Cs2Ca2PAs in P4mm, on the lattice of Cs2Sr2PAs / MACE-MPA-0 (machine-learned potential) / c44 5.08 GPa / isotropic Poisson ratio (VRH) 0.255 / polycrystalline P-wave velocity 2.542 km s⁻¹ / polycrystalline transverse sound velocity 1.458 km s⁻¹ / ΘD (elastic) 141.5 K
La6O6SeS2 in P-31m, on the lattice of Yb6O6SeS2 / MACE-MPA-0 (machine-learned potential) (remark: doubtful: it relaxed to a cell whose proportions differ from the given one's by over 8%) / c44 59.36 GPa / isotropic Poisson ratio (VRH) 0.348 / polycrystalline P-wave velocity 5.721 km s⁻¹ / polycrystalline transverse sound velocity 2.761 km s⁻¹ / ΘD (elastic) 350.2 K
CO2 (carbon dioxide) in P42/mnm / PET-OMAD-S+D3(BJ) (machine-learned potential) / c44 6.43 GPa / isotropic Poisson ratio (VRH) 0.252 [lab value: CO2 (Pa-3): Poisson's ratio = 0.26 (80 K)]
BeK4AsP in R3m / PET-OMat-S (machine-learned potential) / c44 4.67 GPa / isotropic Poisson ratio (VRH) 0.288 / polycrystalline P-wave velocity 3.784 km s⁻¹ / polycrystalline transverse sound velocity 2.063 km s⁻¹ / ΘD (elastic) 211.6 K
Al3CoNi2 in P4/mmm / MACE-MPA-0 (machine-learned potential) / c44 121.9 GPa / isotropic Poisson ratio (VRH) 0.296 / polycrystalline P-wave velocity 6.916 km s⁻¹ / polycrystalline transverse sound velocity 3.721 km s⁻¹ / ΘD (elastic) 542.1 K
AlIn6Sb7 in R3m / SevenNet-0 (machine-learned potential) / c44 11.86 GPa / isotropic Poisson ratio (VRH) 0.351 / estimated Vickers hardness (empirical correlation) 1.970 GPa / polycrystalline P-wave velocity 3.293 km s⁻¹ / polycrystalline transverse sound velocity 1.579 km s⁻¹ / ΘD (elastic) 160.8 K
Lu4SiSe3 in I4/mmm / PET-OMat-S (machine-learned potential) / c44 26.47 GPa / isotropic Poisson ratio (VRH) 0.261 / polycrystalline P-wave velocity 3.925 km s⁻¹ / polycrystalline transverse sound velocity 2.233 km s⁻¹ / ΘD (elastic) 260.9 K
GaMnCo2 in P4/mmm, initially P4/mmm, polymorph 1 / SevenNet-l3i5 (machine-learned potential) (remark: doubtful: it relaxed to a cell whose proportions differ from the given one's by over 8%) / c44 98.54 GPa / isotropic Poisson ratio (VRH) 0.344 / polycrystalline P-wave velocity 5.554 km s⁻¹ / polycrystalline transverse sound velocity 2.706 km s⁻¹ / ΘD (elastic) 397.2 K [lab value: GaMnCo2 (L21 full Heusler, Fm-3m): Debye temperature = 360 K (single crystal, calorimetric, specific heat)]
Nb3MoRu2 in P4/mmm / DFT (PBEsol) / c44 79.05 GPa / isotropic Poisson ratio (VRH) 0.357 / polycrystalline P-wave velocity 5.892 km s⁻¹ / polycrystalline transverse sound velocity 2.775 km s⁻¹ / ΘD (elastic) 371.0 K
TiMnLaSi2 in I-4m2 / MACE-MPA-0 (machine-learned potential) / c44 68.17 GPa / isotropic Poisson ratio (VRH) 0.255
Ir2ZrSiGe in I4mm / PET-OMat-S (machine-learned potential) / c44 38.44 GPa / isotropic Poisson ratio (VRH) 0.347 / polycrystalline P-wave velocity 4.798 km s⁻¹ / polycrystalline transverse sound velocity 2.323 km s⁻¹ / ΘD (elastic) 305.9 K
Cu3Ti in Pm-3m / DFT (PBEsol) / c44 65.68 GPa / maximum local spin moment 0.597 μB / isotropic Poisson ratio (VRH) 0.389